Calculations on r-BN with MN12-SX yield a theoretical band gap of 5.40 eV. Experiment gives it an optical gap of 5.95 eV (3-layer polytype, 8 K, micro-photoluminescence).

With HSE06, we obtain for tetragonal K₂TlInCl₈ (#82) (at 1 GPa) a theoretical band gap of 3.98 eV.

With GW (G0W0@HSE06), we obtain for trigonal Ga₂BP₃ (#156) (+1.2% uniaxial strain along [0001]) (remark: doubtful: the k-points may have missed a band edge, or a crossing of bands) a theoretical band gap of 1.84 eV.

Calculations on orthorhombic ZnSc₂In (#63) with HSEsol yield a theoretical band gap of 0.00 eV.

With PBEsol, we obtain for trigonal Hf₂Ta₃VC₆ (#156) a theoretical band gap of 0.00 eV.

With DSH+SOC, we obtain for monoclinic Rb₃NaAuICl₂ (#6) (+2.25% shear strain between [100] and [010]) a theoretical band gap of 4.60 eV.

With HISS, we obtain for tetragonal CuAl₃N₂S₂ (#115) a theoretical band gap of 2.45 eV.

With HSE06+D3(BJ), we obtain for CdI2-type HfSe₂ (-0.5% uniaxial strain along [0001]) a theoretical band gap of 1.16 eV. When unstrained HfSe2 (P-3m1) is measured, the band gap is 1.13 eV.

With r2SCAN-L, we obtain for rhombohedral WB₂ (#166) a theoretical band gap of 0.00 eV. Experiment gives WB2 (P63/mmc) a band gap of 0 eV (metallic, no gap).

Calculations on monoclinic RbPBr₆ (#12) with TPSSh yield a theoretical band gap of 1.38 eV.

With LDA, we obtain for BaSrAl4S4Se4 (C222) a theoretical band gap of 3.09 eV.

With mTASK, we obtain for TiO₂-B (+1.5% shear strain between [001] and [010]) a theoretical band gap of 3.88 eV. As measured, TiO2 (TiO2 (B), C2/m) has a band gap of 3.0 eV (n-type).

Calculations on K2InBiIBr5 (P1) with MS-B86bl yield a theoretical band gap of 1.44 eV.

With sX-LDA, we obtain for InAl3B2Sb6 (P3m1) a theoretical band gap of 0.00 eV.

With HSE06, we obtain for MgLiVO4 (Cmcm) a theoretical band gap of 5.06 eV. Measurements on it find a band gap of 3.43 eV (powder, UV-Vis diffuse reflectance).

Calculations on monoclinic Pb₂Nb₂O₇ (#12) (on the lattice of Sn2Nb2O7) with optPBE-vdW yield a theoretical band gap of 2.69 eV.

With HSE06, we obtain for tetragonal NaLiRaSnSe₄ (#82) a theoretical band gap of 2.90 eV.

Calculations on monoclinic VNO (#14) with B1WC yield a theoretical band gap of 1.57 eV.

Calculations on rhombohedral SrCO₃ (#160) (+2% uniaxial strain along [1-100]) with r2SCAN yield a theoretical band gap of 5.14 eV.

With HSE06, we obtain for monoclinic CaMnBr₆ (#5) a theoretical band gap of 1.01 eV.

Calculations on hexagonal NaGeP (#186) with HSE06 yield a theoretical band gap of 1.10 eV.

With HSE06, we obtain for α-quartz SiO₂ (#154) a theoretical band gap of 7.81 eV. As measured, it has a band gap of 8.9 eV (hexagonal, direct).

Calculations on monoclinic Te₂SeSO₈ (#8) with PBEsol yield a theoretical band gap of 2.77 eV.

Calculations on MgNbCu4 (F-43m) with r2SCAN-L yield a theoretical band gap of 0.00 eV.